Computed values

Calculations on a neutral vacant bismuth site in monoclinic BiBaBO4 in C2/m (42 atoms/cell) with DSH (remark: doubtful) yield a calculated largest spacing between adjacent energy levels near the Fermi level of 3.263 eV.
Calculations on monoclinic KP2BiS6 in P2_1 with MS-PBEl yield a calculated largest spacing between adjacent energy levels near the Fermi level of 2.602 eV and a calculated highest occupied to lowest unoccupied eigenvalue gap of 2.602 eV. As measured, it has a band gap of 2.3 eV (powder, 295 K, UV-vis diffuse reflectance).
With HSE, we obtain for chlorine on the selenium site (site 1 of 3) in monoclinic PdGeSe3 in C2/m (1 in every 18 substituted) a calculated largest spacing between adjacent energy levels near the Fermi level of 1.433 eV and a calculated highest occupied to lowest unoccupied eigenvalue gap of 0.000 eV.
Calculations on zinc on the gallium site in orthorhombic GaKSb4 in Pnma (1 in every 8 substituted) with DFT-LDA (remark: doubtful) yield a calculated largest spacing between adjacent energy levels near the Fermi level of 0.252 eV.
Calculations on SrLaAgSe3 in C2/m with HSE yield a calculated largest spacing between adjacent energy levels near the Fermi level of 1.737 eV and a calculated highest occupied to lowest unoccupied eigenvalue gap of 1.737 eV.
With HSE, we obtain for indium on the magnesium site (site 2 of 4) in rhombohedral ZnMg7O8 in R-3m (x_In = 14.3%) (remark: doubtful) a calculated largest spacing between adjacent energy levels near the Fermi level of 1.298 eV, a cell spin magnetic moment of 0.440 μB and a maximum site-projected spin moment of 0.143 μB.
Calculations on nitrogen on the oxygen site (site 1 of 3) in orthorhombic SiO2 in Pnnm (x_N = 3.12%) with DD-RSH-CAM (remark: doubtful) yield a calculated largest spacing between adjacent energy levels near the Fermi level of 7.301 eV. Experiment gives undoped SiO2 (phase not stated) a band gap of 9.0 eV (indirect).
With HSE, we obtain for a neutral vacant bromine site in tetragonal Rb2SeF4Br2 in I4/mmm (36 atoms/cell) (remark: doubtful) a calculated largest spacing between adjacent energy levels near the Fermi level of 1.919 eV.
Calculations on a neutral phosphorus-on-gallium antisite defect (site 1 of 2) in rhombohedral Ga6InP7 in R3 (28 atoms/cell) with r²SCAN yield a calculated largest spacing between adjacent energy levels near the Fermi level of 0.933 eV and a calculated highest occupied to lowest unoccupied eigenvalue gap of 0.468 eV.
With AM05, we obtain for a neutral vacant oxygen site (next to 1 Al) in monoclinic Al3InMg2O8 in C2/m (28 atoms/cell) a calculated largest spacing between adjacent energy levels near the Fermi level of 2.264 eV and a calculated highest occupied to lowest unoccupied eigenvalue gap of 2.264 eV.
With r2SCAN0, we obtain for Se substituting for Br in Cs2GeCl5Br in I4mm (1 in 4) (remark: doubtful) a calculated largest spacing between adjacent energy levels near the Fermi level of 2.649 eV.
With DFT-LDA, we obtain for V substituting for Ge in CaMnGe2O7 in C2 (1 in 6) a calculated largest spacing between adjacent energy levels near the Fermi level of 0.552 eV and a calculated highest occupied to lowest unoccupied eigenvalue gap of 0.552 eV.
Calculations on a neutral arsenic-on-magnesium antisite defect (site 1 of 3) in orthorhombic CdMg3CsAs3 in Pmm2 (32 atoms/cell) with GGA-PBEsol (remark: doubtful: the moment doesn't fit the electron count, so bands are partly filled on this k-mesh) yield a calculated largest spacing between adjacent energy levels near the Fermi level of 0.310 eV and a calculated highest occupied to lowest unoccupied eigenvalue gap of 0.000 eV.
With DD-r2SCANH, we obtain for triclinic In2Rb4S5 in P-1 a calculated largest spacing between adjacent energy levels near the Fermi level of 4.350 eV and a calculated highest occupied to lowest unoccupied eigenvalue gap of 4.350 eV.
With optB88-vdW, we obtain for monoclinic Sn4Ge4SSe7 in Pm a calculated largest spacing between adjacent energy levels near the Fermi level of 0.657 eV and a calculated highest occupied to lowest unoccupied eigenvalue gap of 0.657 eV.
With TM, we obtain for hexagonal GdCsS2 in P6_3/mmc a calculated largest spacing between adjacent energy levels near the Fermi level of 1.905 eV and a calculated highest occupied to lowest unoccupied eigenvalue gap of 1.905 eV.
Calculations on a neutral vacant copper site in orthorhombic CuSbSe in Pnma (24 atoms/cell) with HSE yield a calculated largest spacing between adjacent energy levels near the Fermi level of 0.465 eV and a calculated highest occupied to lowest unoccupied eigenvalue gap of 0.000 eV.
Calculations on arsenic on the phosphorus site in orthorhombic IrPTe in Pbca (1 in every 8 substituted) with TASK yield a calculated largest spacing between adjacent energy levels near the Fermi level of 1.242 eV and a calculated highest occupied to lowest unoccupied eigenvalue gap of 1.242 eV.
With evGW0@r2SCAN, we obtain for trigonal ZnLiNaO2 in P3m1 a calculated largest spacing between adjacent energy levels near the Fermi level of 3.777 eV and a calculated highest occupied to lowest unoccupied eigenvalue gap of 3.777 eV.
Calculations on a neutral phosphorus-on-selenium antisite defect (site 4 of 4) in triclinic TiKPSe5 in P-1 (32 atoms/cell) with HISS yield a calculated largest spacing between adjacent energy levels near the Fermi level of 1.735 eV, a calculated highest occupied to lowest unoccupied eigenvalue gap of 1.735 eV, a cell spin magnetic moment of 1 μB and a maximum site-projected spin moment of 0.375 μB.
With MS-PBEl, we obtain for a neutral vacant zinc site in monoclinic MnZnY2O6 in C2/m (40 atoms/cell) a calculated largest spacing between adjacent energy levels near the Fermi level of 2.282 eV and a calculated highest occupied to lowest unoccupied eigenvalue gap of 0.000 eV.
With B1WC, we obtain for indium on the aluminum site in orthorhombic AlGa5Sb6 in Pmm2 (1 in every 4 substituted) a calculated largest spacing between adjacent energy levels near the Fermi level of 0.934 eV and a calculated highest occupied to lowest unoccupied eigenvalue gap of 0.934 eV.
With HSE, we obtain for Rb substituting for Cs in Cs2Co3S4 in C2/m (1 in 8) a calculated largest spacing between adjacent energy levels near the Fermi level of 1.996 eV, a calculated highest occupied to lowest unoccupied eigenvalue gap of 1.996 eV, a cell spin magnetic moment of 36 μB and a maximum site-projected spin moment of 2.621 μB.
With B1WC, we obtain for Hg substituting for Tl in Tl3TaS4 in I-43m (1 in 12) a calculated largest spacing between adjacent energy levels near the Fermi level of 1.348 eV, a calculated highest occupied to lowest unoccupied eigenvalue gap of 0.920 eV, a cell spin magnetic moment of 1 μB and a maximum site-projected spin moment of 0.322 μB. Measurements on undoped Tl3TaS4 (I-43m) find an optical gap of 2.6 eV (optical transmittance edge).